DFT results

crystal, space group, system, theory, remark, result, observed
2H-AlN, -, -, PBE, -, atomic volume 10.7 Å³/atom, volume 10.43 Å³/atom (diffraction)
PdPtGeSi, #6, -, r²SCAN, doubtful: it includes the strain energy of another functional's geometry, formation energy per atom -0.52 eV per atom, -
ZrSeTe, -, "2D sheet, two layers, parallel, Te over Se", LDA, doubtful: the smearing may have much effect on the result, ionization potential 5.61 eV, -
Sb2Se2Te, -, "2D sheet, two layers, turned 180°, Se over Te", PET-OMAD-S+D3(BJ) (machine-learned potential), -, interlayer binding energy of the bilayer 0.653 J/m2, -